First-principles data

PET-OMAD-S (machine-learned potential) gives Sn₂CdLu (P4/nmm, #129) a cell volume per atom of 23.4 Å^3/atom.
MACE-MPA-0 (machine-learned potential) gives CoNiGeSi (Pm) (+0.5% biaxial strain in the (001) plane) a cell volume per atom of 12.6 Å^3/atom.
DFT-r2SCAN predicts that MgNa₄Si₂Se₆ (C2, #5) (-1% uniaxial strain along [100]) has a cell volume per atom of 23.3 Å^3/atom.
SevenNet-0 (machine-learned potential) predicts that Heusler AlCo₂Ti (Fm3̄m, #225) has a cell volume per atom of 12.4 Å^3/atom.
r2SCAN+SOC gives Zr₄BN₃ (Pm3̄m, #221) (at 4 GPa) a cell volume per atom of 12.4 Å^3/atom.
DFT-r2SCAN gives Al₄Ga₄N₅As₃ (P3m1, #156) a cell volume per atom of 14.9 Å^3/atom.
DFT-PBEsol predicts that Nb₃ScC₂P₂ (P3m1, #156) (+1% uniaxial strain along [1-100]) has a cell volume per atom of 13.7 Å^3/atom.
MACE-MPA-0 (machine-learned potential) gives Ag₆Au₂V (C2/m, #12) (remark: not the ground state) a cell volume per atom of 17.7 Å^3/atom.
SevenNet-0 (machine-learned potential) gives Zn₃Be₃Se₄Te₂ (P3m1, #156) a cell volume per atom of 22.2 Å^3/atom.
DFT-r2SCAN predicts that RuCa₃O₆ (C2/m, #12) has a cell volume per atom of 13.0 Å^3/atom.
LAK predicts that L10 NiFe (P4/mmm) (remark: not the ground state; doubtful: it relaxed to a cell whose proportions differ from the given one's by over 8%) has a cell volume per atom of 11.9 Å^3/atom. As measured, it has a volume of 11.49 Å³/atom (diffraction).
DFT (LDA) predicts that ZnPt₂Fe (P4/mmm, #123) (-1.2% biaxial strain in the (001) plane) has a cell volume per atom of 13.2 Å^3/atom.
DFT-PBEsol gives Ag₂BaGeS₄ (I222, #23) a cell volume per atom of 22.8 Å^3/atom. As measured, Ag2BaGeS4 (I-42m) has a volume of 23.36 Å³/atom (diffraction).
r2SCAN+D3(BJ) gives C₆N₆O₃ (P2₁, #4) (at 2 GPa) a cell volume per atom of 11.4 Å^3/atom.
DFT-PBEsol predicts that VNb₃O₁₀ (P1, #1) has a cell volume per atom of 11.5 Å^3/atom.
PET-MAD-S 1.6 (machine-learned potential) gives Cd4IrAuIn2 (P-6m2) a cell volume per atom of 20.6 Å^3/atom.
AM05 predicts that β-W has a cell volume per atom of 15.7 Å^3/atom. Experimentally, it has a volume of 16.42 Å³/atom (diffraction).
DFT-HSE06 gives Mg2Zn5S4Se3 (R3m) a cell volume per atom of 22.1 Å^3/atom.
DFT-r2SCAN predicts that TaYGe (I4/mmm, #139) has a cell volume per atom of 21.1 Å^3/atom.
PET-MAD-S 1.6+D3(BJ) (machine-learned potential) predicts that Kr (Fm-3m) has a cell volume per atom of 47.1 Å^3/atom.
DFT-r2SCAN predicts that NiPdPtCr (P2/m, #10) (remark: not the ground state) has a cell volume per atom of 13.9 Å^3/atom.
r2SCAN+D3(BJ) gives α-CF₄ (C2/c, #15) (at 1 GPa) a cell volume per atom of 11.1 Å^3/atom. When CF4 (C2/c) at ambient pressure is measured, the volume is 13.32 Å³/atom (diffraction).
SevenNet-0 (machine-learned potential) predicts that BaAgPO4 (I-4) has a cell volume per atom of 19.9 Å^3/atom.
DFT-PBEsol predicts that ZnSiO₃ (R32, #155) (-0.5% biaxial strain in the (0001) plane) has a cell volume per atom of 8.8 Å^3/atom. In experiments on unstrained ZnSiO3 (C2/c), the volume is 11.05 Å³/atom (diffraction).